formula, space group, system, theory, remark, result, lab value
2H-copper scandium oxide, "P63/mmc, hexagonal", -, SevenNet-l3i5 (machine-learned potential), -, volume 13.0 Å³ per atom, "volume = 12.77 Å³/atom (50 K, diffraction)"
InGaPAs, "P3m1, trigonal", -, DFT (PBEsol), -, formation energy -0.23 eV per atom, -
TiWAl2Co2, "P-4m2, tetragonal", "(2,2) superlattice", DFT (PBE), -, density 8.308 g/cm³; mean distance to the nearest neighbour 2.490 Å; lattice constant a 4.879 Å; lattice constant c 6.777 Å; mean distance from Co to its 6 nearest neighbours 2.383 Å; mean distance from Al to its 6 nearest neighbours 2.468 Å, -
CuPt-ordered Ga2PAs, -, -, DFT (PBEsol), doubtful, static dielectric constant 14.1, -
bismuth telluride, -, "freestanding sheet, parallel-stacked bilayer, Te on top of Te", PBE+D3(BJ), -, ionization potential 5.10 eV, -
NaAgAu2O2, "Cmme, orthorhombic", "(2,2) superlattice", DFT (PBEsol), -, calculated band gap 0.74 eV, -
GaInO3 II, -, -, DFT (PBEsol), -, volume 11.6 Å³ per atom, volume = 11.42 Å³/atom (diffraction)
hafnium ditelluride, -, "freestanding sheet, bilayer, parallel stacking, Te above subsurface Te", PBE+D3(BJ), -, work function 4.75 eV, -
Sc2AlGaN4, P2/m, 2 + 2 superlattice, DFT (PBEsol), -, mean electron effective mass 0.37 electron masses, -
RuPtNi2Si4, "Pm, monoclinic", "(1,1) superlattice", DFT-LDA, "doubtful: the average over energy may be far from the value at the Fermi level itself, and can even change the other way", density of states within about 0.4 eV of the Fermi level 0.329 states/eV per atom, -
sodium germanate, "Cmc21, orthorhombic", -, DFT (PBE), doubtful: it includes the strain energy of another functional's geometry, formation energy -1.74 eV per atom, -
cubic perovskite LAO, -, -, TPSS, -, mean electron effective mass 0.49 electron masses, -
ScBiSe2Te, -, "freestanding sheet, parallel bilayer, Te-on-Sc stacking", PBE+D3(BJ), -, lattice constant a 4.046 Å; mean distance to the nearest neighbour 2.825 Å; height between the outermost atoms 16.54 Å; spacing of the two layers' centres 9.768 Å, -
ZnCdTe2, "P-4m2, tetragonal", -, rSCAN, -, calculated band gap 1.41 eV, -
Ni2SeS, "P-3m1, trigonal", "(4,4) superlattice", PET-OMat-S (machine-learned potential), -, formation energy -0.24 eV per atom, -
PbBr2, -, "sheet, two layers, parallel, Br over a deeper Br", rev-vdW-DF2, -, ionization potential 7.07 eV, -
MoVSe4, "P-6m2, hexagonal", -, vdW-DF-cx, -, largest spin moment on one atom 0.875 μB, -
In2Ga2Sb3As, Cm, 1 + 1 superlattice, MACE-MPA-0+D3(BJ) (machine-learned potential), -, shear modulus (Hill average) 22.16 GPa; Young's modulus (Hill average) 57.95 GPa; highest zone-centre vibration of the computed cell 228.2 cm⁻¹, -
MnCoAs, "F-43m, cubic", -, PET-OMat-S (machine-learned potential), -, bulk modulus 137 GPa, -
MnCrN2F2, Cmm2, 2 + 2 superlattice, DFT (PBEsol), -, net magnetic moment 0.83 μB per atom, -
V2CAs MAX phase, -, -, r2SCAN meta-GGA, -, density of states within about 0.4 eV of the Fermi level 0.532 states/eV per atom, -
CsSnClBr2, "Pmmm, orthorhombic", -, HSE06@PBE, -, calculated band gap 2.37 eV, "CsSnClBr2 (alloy, Pm-3m): band gap = 2.1 eV (diffuse reflectance)"
SrPd2AsP, "I4mm, tetragonal", -, MACE-MPA-0 (machine-learned potential), -, volume 19.2 Å³ per atom, -
SnSSe, -, "sheet, two layers, turned 180°, Se over S", DFT-LDA, doubtful, electron affinity 5.85 eV, -
rock-salt cesium chloride, "Fm-3m, cubic", -, DFT (PBEsol), -, formation energy -2.01 eV per atom, CsCl (Pm-3m): formation enthalpy = -106.3 kcal/mol (from solid metal and gaseous halogen)
CoIr, "P-6m2, hexagonal", "(1,1) superlattice", DFT (PBEsol), not the ground state, volume 12.5 Å³ per atom, -
zirconium disulfide, -, "freestanding sheet, bilayer, parallel stacking, S above subsurface S", PBE+D3(BJ), -, electron affinity 5.36 eV, -
BaPbHf2O6, P4/mmm, -, SevenNet-0 (machine-learned potential), -, formation energy -3.00 eV per atom, -
BiSbSe2Te, -, "sheet, two layers, parallel, Se over Se", LDA (VWN), -, calculated band gap 0.64 eV, -
TiSnO4, "P-421m, tetragonal", "(2,2) superlattice", PET-OMat-S (machine-learned potential), -, shear modulus (Hill average) 86.76 GPa; Young's modulus (Hill average) 225.1 GPa; Poisson's ratio (Hill average) 0.297; longitudinal speed of sound in a polycrystal 7.417 km/s; transverse speed of sound in a polycrystal 3.983 km/s; elastic Debye temperature 583.8 K, -
W, Im-3m, -, DFT (PBEsol), -, volume 15.7 Å³ per atom, "volume = 15.85 Å³/atom (298 K, diffraction)"
rutile-type silica, -, -, DFT (PBE), -, density 4.128 g/cm³; mean distance to the nearest neighbour 1.774 Å; lattice constant a 4.238 Å; lattice constant c 2.691 Å; mean distance from Si to its 6 nearest neighbours 1.796 Å, "density = 4.289 g/cm³ (stishovite), a = 4.179, c = 2.665 Å (stishovite, 298 K, X-ray diffraction)"